r2SCAN run on Cs2MnI5Br [I4mm, no. 107] finished: lowest Γ-point phonon frequency excluding acoustic modes (imaginary reported as negative) = 24.78 cm⁻¹
HSE06 run on B19 WIr [Pmma], +0.8% biaxial strain in the (001) plane finished: lowest Γ-point phonon frequency excluding acoustic modes (imaginary reported as negative) = 59.88 cm⁻¹
PBEsol run on Ga4B2As3Sb3 [P3m1] (remark: doubtful: differences from other cells or methods may come from unequal k-meshes, smearings or other settings) finished: lowest Γ-point phonon frequency excluding acoustic modes (imaginary reported as negative) = 31.07 cm⁻¹
MACE-MPA-0 (machine-learned potential) run on Nb2Cr3Co [R-3m] finished: lowest Γ-point phonon frequency excluding acoustic modes (imaginary reported as negative) = -50.34 cm⁻¹
PBEsol run on BeCd2O3 [Imm2, no. 44] finished: lowest Γ-point phonon frequency excluding acoustic modes (imaginary reported as negative) = 64.63 cm⁻¹
PET-OMat-S (machine-learned potential) run on VCo2Zn [P4/mmm, no. 123], +4.5% shear strain between [110] and [001] finished: lowest Γ-point phonon frequency excluding acoustic modes (imaginary reported as negative) = 168.9 cm⁻¹
r²SCAN+D3(BJ) run on KAuSe2 [P4/mbm, no. 127] finished: lowest Γ-point phonon frequency excluding acoustic modes (imaginary reported as negative) = 23.46 cm⁻¹
r2SCAN run on rutile SnO2 [P42/mnm], -1.5% uniaxial strain along [110] finished: lowest Γ-point phonon frequency excluding acoustic modes (imaginary reported as negative) = 108.8 cm⁻¹, average lattice thermal conductivity at room temperature = 45.29 W/(m·K), lattice thermal conductivity perpendicular to the c axis at room temperature = 39.16 W/(m·K), κL along the c axis at room temperature = 57.55 W/(m·K), isotropic average of the lattice thermal conductivity tensor at room temperature in the absence of isotopic disorder = 47.83 W/(m·K); vs measured: unstrained SnO2 (P42/mnm): thermal conductivity 30.3 W/(m K) (ceramic, 311 K, 98% SnO2, bulk density 6.62 g/cm3), thermal conductivity 98 W/(m K) (along c, 300 K); unstrained SnO2 (rutile, P42/mnm): thermal conductivity 55 W/(m K) (in the basal plane)
PET-MAD-S 1.6 (machine-learned potential) run on SrRhZn [P4/nmm] finished: lowest Γ-point phonon frequency excluding acoustic modes (imaginary reported as negative) = 83.50 cm⁻¹
PBEsol run on InGa2AlP4 [C2/m, no. 12], on the lattice of InGa2AlAs4 finished: lowest Γ-point phonon frequency excluding acoustic modes (imaginary reported as negative) = -74.23 cm⁻¹
MACE-MPA-0 (machine-learned potential) run on ZrAuAl [P-6m2, no. 187] finished: lowest Γ-point phonon frequency excluding acoustic modes (imaginary reported as negative) = 87.77 cm⁻¹
PET-MAD-S 1.6 (machine-learned potential) run on SrPdO3 [P63mc, no. 186] finished: lowest Γ-point phonon frequency excluding acoustic modes (imaginary reported as negative) = -92.81 cm⁻¹
PBEsol run on Cd3Pt4Hg [I4/mmm, no. 139], on the lattice of Cd3Pt4Zn finished: lowest Γ-point phonon frequency excluding acoustic modes (imaginary reported as negative) = 81.77 cm⁻¹
PBEsol run on Sn6SiO8 [F-43m, no. 216] finished: lowest Γ-point phonon frequency excluding acoustic modes (imaginary reported as negative) = -55.16 cm⁻¹, mean high-frequency relative permittivity = 5.716, linear birefringence (e-ray index minus o-ray index) = 0.000
r2SCAN run on GaAl3N2P2 [P3m1] finished: lowest Γ-point phonon frequency excluding acoustic modes (imaginary reported as negative) = 84.96 cm⁻¹
r2SCAN run on Fe3CoMn2 [P4/mmm, no. 123], at 5 GPa (remark: doubtful) finished: lowest Γ-point phonon frequency excluding acoustic modes (imaginary reported as negative) = 98.53 cm⁻¹
PBEsol run on AlBP2 [R3m, no. 160] finished: lowest Γ-point phonon frequency excluding acoustic modes (imaginary reported as negative) = 128.6 cm⁻¹, average lattice thermal conductivity at room temperature = 61.59 W/(m·K), lattice thermal conductivity perpendicular to the c axis at room temperature = 61.99 W/(m·K), κL along the c axis at room temperature = 60.78 W/(m·K), isotropic average of the lattice thermal conductivity tensor at room temperature in the absence of isotopic disorder = 62.47 W/(m·K)
r2SCAN run on SrMg2PAs [P3m1, no. 156] finished: lowest Γ-point phonon frequency excluding acoustic modes (imaginary reported as negative) = 116.0 cm⁻¹, average lattice thermal conductivity at room temperature = 6.729 W/(m·K), lattice thermal conductivity perpendicular to the c axis at room temperature = 7.309 W/(m·K), κL along the c axis at room temperature = 5.567 W/(m·K), isotropic average of the lattice thermal conductivity tensor at room temperature in the absence of isotopic disorder = 6.824 W/(m·K)
HSE06 run on InAsO2 [R-3m, no. 166], on the lattice of InScO2 finished: lowest Γ-point phonon frequency excluding acoustic modes (imaginary reported as negative) = -144.9 cm⁻¹
PET-OMAD-S (machine-learned potential) run on PtBiTe [Pmn21, no. 31], +2.4% uniaxial strain along [001] finished: lowest Γ-point phonon frequency excluding acoustic modes (imaginary reported as negative) = 45.62 cm⁻¹
r2SCAN run on Sr3VPO8 [R3m], at 2.5 GPa finished: lowest Γ-point phonon frequency excluding acoustic modes (imaginary reported as negative) = -53.08 cm⁻¹
HSE06 run on In2Ga2S5Se [C2], -4.5% uniaxial strain along [100], other dimensions held finished: lowest Γ-point phonon frequency excluding acoustic modes (imaginary reported as negative) = 59.03 cm⁻¹
r2SCAN run on Al3PAsSb [Cm], at 0.5 GPa finished: lowest Γ-point phonon frequency excluding acoustic modes (imaginary reported as negative) = 83.80 cm⁻¹, average lattice thermal conductivity at room temperature = 37.40 W/(m·K), isotropic average of the lattice thermal conductivity tensor at room temperature in the absence of isotopic disorder = 37.96 W/(m·K)
PET-OMat-S+D3(BJ) (machine-learned potential) run on ScMoN3 [Pmc21, no. 26] finished: lowest Γ-point phonon frequency excluding acoustic modes (imaginary reported as negative) = 77.67 cm⁻¹
PET-MAD-S 1.6 (machine-learned potential) run on AgIn2PSe2 [I-4m2, no. 119], -0.5% biaxial strain in the (001) plane finished: lowest Γ-point phonon frequency excluding acoustic modes (imaginary reported as negative) = 30.85 cm⁻¹
r2SCAN run on Be2AgGaSe4 [I-42m, no. 121] finished: lowest Γ-point phonon frequency excluding acoustic modes (imaginary reported as negative) = 66.13 cm⁻¹
r2SCAN run on TiCr2CN2 [P3m1, no. 156] finished: lowest Γ-point phonon frequency excluding acoustic modes (imaginary reported as negative) = 205.9 cm⁻¹
PBEsol run on ScHfP2 [I41/amd] finished: lowest Γ-point phonon frequency excluding acoustic modes (imaginary reported as negative) = 91.61 cm⁻¹, phonon-limited basal-plane resistivity at room temperature = 16.40 μΩ-cm, 300 K lattice-scattering resistivity along c = 21.17 μΩ-cm, electron-phonon coupling constant λ = 0.390, electronic MFP λe (T = 300 K) = 7.711 nm
HSE06 run on Bi2CrInO6 [R3] finished: lowest Γ-point phonon frequency excluding acoustic modes (imaginary reported as negative) = 78.28 cm⁻¹
PBEsol run on Rb2NaGaI4 [P2/m, no. 10] finished: lowest Γ-point phonon frequency excluding acoustic modes (imaginary reported as negative) = 25.86 cm⁻¹, mean high-frequency relative permittivity = 3.829, directionally averaged long-wavelength refractive index = 1.957
r2SCAN run on Zr2Ti3VO2 [Imm2, no. 44], -1.2% uniaxial strain along [010] finished: lowest Γ-point phonon frequency excluding acoustic modes (imaginary reported as negative) = 145.6 cm⁻¹
PBEsol run on CsScGeBr6 [P312, no. 149], +1.5% shear strain between [11-20] and [0001] finished: lowest Γ-point phonon frequency excluding acoustic modes (imaginary reported as negative) = 21.94 cm⁻¹, mean high-frequency relative permittivity = 3.680, directionally averaged long-wavelength refractive index = 1.918